Calculated properties

With HSEsol, we obtain for D03 Cu3Sn a computed band gap of 0.00 eV. In the lab, Cu3Sn (Cmcm) shows a band gap of 0 eV (metallic, no gap).

Calculations on HfV2WO10 (P4) with r²SCANh (remark: doubtful: the cell's symmetry or starting geometry may have kept it from a lower structure) yield a computed band gap of 2.07 eV.

Calculations on ScInO3 (P2/m) with HSE06 yield a computed smallest direct gap of 3.091 eV.

Calculations on Y2TiN3 (Cmmm) with r²SCAN+SOC yield an energy of formation of -1.76 eV per atom.